We ran CHGNet 0.3.0+D3(BJ) (machine-learned potential) on C$_{8}$H$_{5}$ClN$_{4}$ (P$\bar{1}$, #2) (+0.5% biaxial strain in the (001) plane) and found that its strain energy per atom is 0.696 meV/atom and its mean in-plane normal stress in the tension-positive convention is 0.145 GPa.

We ran r²SCAN on LaO$_{6}$RuSr$_{2}$ (P4/mmm, #123) (remark: doubtful) and found that its DOS within ~0.2 eV of E$_{F}$ is 0.222 states/eV per atom and its spin polarisation of the electronic states near the Fermi level is -29.88 %.

When S$_{3}$Se$_{5}$Ti$_{3}$V (P3m1, #156) (+1.5% uniaxial strain along [1-100]) is calculated with PBEsol+DMFT, the largest screened d-shell local moment in the paramagnetic phase is 0.658 Bohr magnetons, the largest instantaneous d-shell magnetic moment is 1.875 Bohr magnetons and the QP mass enhancement is 1.607.

When Zr2RuGe2 (P4/mbm) (+1% uniaxial strain along [110], other dimensions held) is calculated with r²SCAN+SOC, the computed electronic band gap is 0.00 eV.

When Cr$_{7}$Ir (P4/mmm, #123) (on the lattice of Co7Ir) is calculated with PBEsol, the average distance from each atom to its closest neighbor is 2.422 angstrom and the mean radius of the first coordination shell around the chromium site is 2.529 angstrom.

When Bi$_{2}$Sb$_{2}$Sc$_{2}$Te$_{9}$ (Cm, #8) (at 4 GPa) is calculated with r²SCAN+D3(BJ), the longest Sc–X distance (X = first-shell neighbor) is 2.964 angstrom and the change in cell volume is -9.316 %.

When Ni$_{6}$PdSn$_{4}$ (P3m1, #156) is calculated with PBEsol, the lattice parameter along the a axis is 4.252 angstrom, the c-axis lattice parameter is 10.39 angstrom, the ρ$_{calc}$ is 9.526 g/cc and the average distance from each atom to its closest neighbor is 2.502 angstrom.

When MgIn2HfN4 (P2/m) is calculated with HSE06, the electron effective mass m* is 0.28 m0.

We ran HSE06+D3 on C$_{14}$H$_{8}$S$_{2}$ (P2$_{1}$/c, #14) (at 4 GPa) and found that its computed direct gap E$_{g}$,dir is 2.955 eV and its harmonic mean of the directional hole effective masses is 1.555 m0.

When ThSi2-type YSi2 (I41/amd) is calculated with r²SCAN, the volume is 19.2 A^3/atom. In experiments on YSi2 (P6/mmm), the volume is 17.53 Å³/atom (diffraction).

When AgPd$_{5}$ (C2/m, #12) (+1% biaxial strain in the (001) plane) is calculated with r²SCAN, the DOS within ~0.2 eV of E$_{F}$ is 1.626 states/eV per atom, the strain energy per atom is 2.525 meV/atom and the mean in-plane normal stress in the tension-positive convention is 2.513 GPa.

When Co$_{2}$GaMn (P4/mmm, #123) (started as P4/mmm (form 2)) is calculated with PBEsol+DMFT, the largest screened d-shell local moment in the paramagnetic phase is 3.333 Bohr magnetons and the largest instantaneous d-shell magnetic moment is 3.536 Bohr magnetons.

When Fe2Ga3 (P-3m1) is calculated with LDA, the volume is 13.5 A^3/atom.

When Fe$_{2}$MnSn (P4/mmm, #123) is calculated with PBEsol, the heat of formation is 0.08 eV/atom.

We ran PBEsol on Ga3Al2As5 (I-4m2) (+3% uniaxial strain along [100], other dimensions held) and found that its electron effective mass m* is 0.05 m0.

We ran SCAN on Mg8SeTe7 (Pmm2) (+3% uniaxial strain along [010]) and found that its volume is 32.8 A^3/atom.

When titanium digermanide (I4/mmm, #139) (on the lattice of WGe2) is calculated with SCAN, the DOS within ~0.2 eV of E$_{F}$ is 0.818 states/eV per atom and the Fermi velocity averaged over the Fermi surface is 4.669 10⁵ m/s.

When In$_{3}$O$_{6}$Sc (R$\bar{3}$, #148) is calculated with PBEsol, the volume is 12.7 A^3/atom.

We ran HSEsol on RhW$_{5}$ (P4/mmm, #123) and found that its DOS within ~0.2 eV of E$_{F}$ is 0.792 states/eV per atom, its Voigt–Reuss–Hill shear modulus is 108.2 GPa, its E$_{VRH}$ is 292.7 GPa, its c$_{11}$ is 446.8 GPa, its c$_{12}$ is 278.7 GPa and its c$_{13}$ is 275.3 GPa.

We ran LDA on BaAg2As2 (I4/mmm) and found that its DOS within ~0.2 eV of E$_{F}$ is 0.390 states/eV per atom.

We ran HLE17 on BaNiO5Yb2 (Immm) (+1.5% axial strain along [001] at fixed cross-section) (remark: 4f moments left out) and found that its net magnetization is 0.22 μB/atom.

When CoNi$_{3}$ (P$\bar{6}$m2, #187) (+1.5% biaxial strain in the (0001) plane, other dimensions held) is calculated with r²SCAN+rVV10, the net magnetization is 1.04 μB/atom. When unstrained Co0.25Ni0.75 (alloy, fcc, Fm-3m) is measured, the saturation moment per atom is 0.876 μB (298 K).

We ran PBEsol+SOC on FePdS2 (P-6m2) and found that its DOS within ~0.2 eV of E$_{F}$ is 0.742 states/eV per atom, its maximum site-projected spin moment is 1.951 Bohr magnetons and its maximum absolute m$_{orb}$ over all atomic sites is 0.041 Bohr magnetons.

We ran RPA@r²SCAN on Ag$_{2}$AlZn$_{5}$ (I4/mmm, #139) (started as I4/mmm) and found that its heat of formation is 0.01 eV/atom.